Calculated properties

## ordered W0.5Mo0.5O3 in Cmcm, #63
DFT (PBEsol) results
a-axis lattice constant: 7.510 angstrom
cell length b: 7.945 angstrom
c-axis length: 7.468 angstrom
ρ: 5.602 g cm⁻³
average nearest-neighbor distance ⟨dNN⟩: 1.803 angstrom
distance from Mo to its farthest first-shell neighbor: 1.899 angstrom

## ordered Hf0.5Zr0.5GeO4 in Amm2, #38, with the lattice vectors of HfZrTi2O8
hybrid DFT (HSE06) results
computed minimum direct band gap: 2.186 eV

## SnGeO4 in I-4m2, +2.4% uniaxial strain along [001], other dimensions held
PBE+D3(BJ) results
lowest ω_opt(Γ) (< 0 if imaginary): 129.2 cm-1

## CsKPdBr4 in Pmmm, #47
hybrid DFT (HSE06) results
computed minimum direct band gap: 2.570 eV

## PtAu2CdZn4 in R-3m, #166
MACE-MPA-0 (machine-learned potential) results
ΔEf: -0.23 eV per atom

## Ga2Si2O7 in Fd-3m, at 6 GPa
DFT (PBEsol) results
harmonic average of the effective mass of holes over crystal directions: 1.454 mₑ

## ordered MgHf0.5Zr0.5O3 in Fm-3m, #225
MACE-MPA-0 (machine-learned potential) results
remark: without LO-TO splitting
top zone-centre optical mode: 896 cm-1

## zinc-blende BP
DFT (PBEsol) results
ρ: 3.005 g cm⁻³
average nearest-neighbor distance ⟨dNN⟩: 1.957 angstrom
a-axis lattice constant: 4.520 angstrom
average distance from the B site to its 4 nearest neighbors: 1.957 angstrom
lab value: density 2.97 g/cm³ (sphalerite, theoretical (X-ray) density), a = 4.538 Å (zincblende, 298 K)

## stannite Cu2HgSnSe4 in I-42m, #121
DFT (PBE) results
ρ: 6.170 g cm⁻³
average nearest-neighbor distance ⟨dNN⟩: 2.504 angstrom
a-axis lattice constant: 5.942 angstrom
c-axis length: 11.62 angstrom
average distance from the Hg site to its 4 nearest neighbors: 2.721 angstrom
lab value: density 6.531 g/cm³ (stannite, 300 K, X-ray), a = 5.829, c = 11.418 Å (tetragonal, XRD)

## Pb3SeTe2 in P-3m1, #164
GFN1-xTB (tight binding) results
atomic volume: 28.6 Å3/atom

## Pt7NiGe2Si6 in Pm, #6, +1.6% [100] uniaxial strain
DFT (LDA) results
atomic volume: 14.8 Å3/atom

## MgCr3Fe2O8 in Cm
PBE+U results
a-axis lattice constant: 10.36 angstrom
cell length b: 6.060 angstrom
c-axis length: 6.062 angstrom
cell angle beta (conventional cell): 125.6 °

## CrFePt2 in P4/mmm, #123
PET-OMat-S (machine-learned potential) results
ΔEf: -0.20 eV per atom

## ordered Sn0.125Si0.875 in Cm, #8
PET-OMAD-S (machine-learned potential) results
atomic volume: 21.6 Å3/atom

## Pb9Si2C5 in Pm, #6
DFT (PBEsol) results
atomic volume: 21.9 Å3/atom

## ordered Ge0.125Si0.875 in P-43m, #215, uniaxial ε_[111] = +2%, ε⊥ = 0
DFT (PBE) results
lowest ω_opt(Γ) (< 0 if imaginary): 121.8 cm-1

## Ni2ZnSi in Fm-3m, on the lattice of Ni2ZnGe
PET-OMat-S (machine-learned potential) results
GH: 27.91 GPa
Young's modulus (Voigt–Reuss–Hill average): 77.87 GPa
elastic tensor component C11: 142.3 GPa
elastic tensor component C12: 114.3 GPa
elastic tensor component C44: 44.20 GPa
Poisson's ratio (Voigt–Reuss–Hill average): 0.395

## CaInCrF6 in P321, #150
PBE+U results
atomic volume: 16.6 Å3/atom

## face-centered cubic Ir
DFT (PBEsol) results
atomic volume: 14.1 Å3/atom
lab value: volume 14.15 Å³/atom (diffraction)

## SnO2 in P3221, #154
PBE+U results
elastic tensor component C11: 13.02 GPa
elastic tensor component C12: 13.34 GPa
elastic tensor component C13: 8.93 GPa
elastic tensor component C33: 40.29 GPa
elastic tensor component C44: 1.52 GPa

## CaMnBi2 in I-4m2, #119
DFT (PBEsol) results
maximum local spin moment: 3.634 μ_B
lab value: CaMnBi2 (P4/nmm): ordered moment 3.68 μB (single crystal, for Mn, 50 K, single-crystal neutron diffraction)

## GaAl2 in P-3m1, +1.5% uniaxial strain along [0001]
PET-OMAD-S (machine-learned potential) results
atomic volume: 16.5 Å3/atom

## TaNbCN in P-6m2, #187, -2% isotropic strain within the (0001) plane
PET-MAD-S 1.6 (machine-learned potential) results
atomic volume: 10.9 Å3/atom

## AgGaSiO4 in I212121, #24, at 3 GPa
DFT (LDA) results
computed minimum direct band gap: 1.105 eV